Crystal, Symmetry, Case, experiment, Method, Remark, Result
PbTaSe₂, No. 187, "(112̄0) surface plane, thickness t = 6.8 Å", "bulk PbTaSe2 (P-6m2): band gap 0 eV (a metal, no gap)", PW91, -, theoretical energy band gap 0.00 eV
YSc2N3, C2/m, "Ti substituting for Sc (site 1 of 3), 1 in 8", -, r²SCAN, doubtful: it includes the strain energy of another functional's geometry, substitutional energy 0.64 eV
NbTaCN, No. 156, "(112̄0) surface plane, thickness t = 6.0 Å", -, LDA, -, theoretical energy band gap 0.00 eV
Al₄P₂AsSb, No. 160, "(112̄0) surface plane, thickness t = 6.1 Å", -, HSE, "doubtful: the step to a band edge, which was taken from another method's bands, may not hold here", theoretical energy band gap 0.67 eV
Ca₂NI, No. 166, "(112̄0) surface plane, thickness t = 5.6 Å", -, HSE06@PBE, -, theoretical smallest direct gap 1.633 eV
NbWVTiO₈, No. 47, -, -, PBE+U, doubtful: it includes the strain energy of another functional's geometry, mixing energy relative to TiW₂NbO₈ and TiV₂NbO₈ in the Pmmm structure -39.98 meV/atom
In₂PAs, No. 21, "S-for-As substitution (S_{As}), in-plane biaxial strain of +1%, (110) orientation (pseudocubic {100}), 1-in-8 substitution", -, GGA-PBEsol, doubtful: it includes the strain energy of another functional's geometry, substitutional energy -0.37 eV
TiSi₂, -, "slab cut parallel to the (001) plane, ca. 7 Å thick, outermost silicon exchanged for tin", -, GGA-PBE, -, nearest-neighbor distance averaged over all atoms 2.593 Å; distance between the outermost atomic planes 6.532 Å; substituent–host NN distance in the slab 2.793 Å
PtNiGeSi, Pmm2, "(110) surface, 9.5 Å film", -, WC, -, work function φ 4.87 eV
MgTe₃, No. 113, "(100) surface plane, thickness t = 7.8 Å", -, RPBE, "doubtful: the cells may differ in a second way, such as a distortion that only some of them made, so their differences needn't come from the stated change", valence band maximum below the vacuum level 4.93 eV
3C-GaP, -, "(110) surface plane, thickness t = 3.8 Å", "surface energy 1.9 J/m² (zinc-blende, (110) face)", revPBE, doubtful: it includes the strain energy of another functional's geometry, surface formation energy 0.52 J m⁻²
chalcopyrite InLiTe₂, -, "(110) surface plane, thickness t = 6.9 Å", -, MACE-MPA-0+D3(BJ) (machine-learned potential), -, surface formation energy 0.46 J m⁻²
ScZrGa2Ge2, Amm2, "(010) surface, 5.8 Å film", -, GGA-PBEsol, doubtful, electronic density of states near the Fermi level (within about 0.2 eV) 0.547 states/eV per atom
Ti3SnO8, R-3, -, -, MACE-MPA-0 (machine-learned potential), doubtful: the cell and its end members may not have kept one structure, mixing energy relative to SnO₂ and TiO₂ in the Pa3̄ structure 9.590 meV/atom
SnSiO₄, No. 65, "(010) surface plane, thickness t = 12.9 Å", -, LAK, -, conduction band minimum below the vacuum level 5.41 eV
zinc-blende HgSe, F-43m, -, bulk modulus 50 GPa (zincblende), GGA-PBE, -, bulk modulus B 43 GPa
NbZr₂N₃, No. 164, "(101̄0) surface plane, thickness t = 8.3 Å", -, GGA-PBEsol, -, nearest-neighbor distance averaged over all atoms 2.117 Å; slab thickness d between the centres of the outermost atoms 6.987 Å; shortest interatomic distance 1.955 Å
AlCuAg₂, No. 156, "(112̄0) surface plane, thickness t = 8.5 Å", -, GGA-PBEsol, doubtful, electronic density of states near the Fermi level (within about 0.2 eV) 0.253 states/eV per atom
wurtzite GaN, -, "neutral vacant N site (Va_{N}), 36-atom supercell", -, GGA-PBE, -, mean outward relaxation of the nearest neighbours around the defect -0.049 Å; greatest distance moved by any host atom 0.052 Å
Fe₆HfGe₆, No. 191, "(101̄1) surface plane, thickness t = 11.3 Å", -, GGA-PBEsol, not the ground state, work function φ 4.64 eV
PbCsBr₃, No. 140, "neutral Br antisite on the Pb site (Br_{Pb}), 30-atom supercell", -, GGA-PBE, doubtful, theoretical maximum bandgap in the neighbourhood of the Fermi energy 1.501 eV
tetragonal WSi₂, No. 139, "Mo-for-W substitution (Mo_{W}), substituted fraction x = 1/9", -, GGA-PBEsol, -, electronic density of states near the Fermi level (within about 0.4 eV) 0.128 states/eV per atom
fluorite-type CoSi₂, -, "(111) surface plane, thickness t = 12.4 Å", -, r²SCAN, -, density of states at the Fermi level 0.540 states/eV per atom
Ga₃AsN₂, No. 36, "neutral vacant As site (Va_{As}), 36-atom supercell", -, r²SCAN, -, mean outward relaxation of the nearest neighbours around the defect -0.176 Å; greatest distance moved by any host atom 0.482 Å
HfTiSi2, Pmn21, "(100) surface, 3.7 Å film", -, vdW-DF-cx, doubtful: it includes the strain energy of another functional's geometry, surface formation energy 2.32 J m⁻²
MgZn2O3, P3m1, -, -, GGA-PBEsol, -, lattice parameter along the a axis 3.255 Å; cell length c 15.52 Å
double perovskite WCuSr₂O₆, -, -, -, vdW-DF-cx, -, magnetization M 0.00 μ_B/atom
NbZrTa₂HfC₅, No. 44, "(010) surface plane, thickness t = 4.5 Å", -, GGA-PBEsol, doubtful, electronic density of states near the Fermi level (within about 0.2 eV) 0.285 states/eV per atom
ScAu3, P63/mmc, "(0001) surface, 7.2 Å film", -, GGA-PBEsol, doubtful: it includes the strain energy of another functional's geometry, surface formation energy 1.31 J m⁻²
Al₃NbTi₂, No. 164, "(101̄0) surface plane, thickness t = 7.8 Å", -, GGA-PBEsol, -, electronic density of states near the Fermi level (within about 0.2 eV) 0.889 states/eV per atom
Hf₂SnO₆, No. 21, -, -, HSE06@PBE, -, theoretical energy band gap 5.38 eV
cristobalite-like BPO₄, -, "Sn-for-P substitution (Sn_{P}), substituted fraction x = 1/5", -, HSEsol, -, theoretical maximum bandgap in the neighbourhood of the Fermi energy 5.248 eV; theoretical ε(lowest unoccupied) − ε(highest occupied) 0.233 eV; total spin moment per cell 1 Bohr magnetons; largest atomic spin magnetic moment 0.172 Bohr magnetons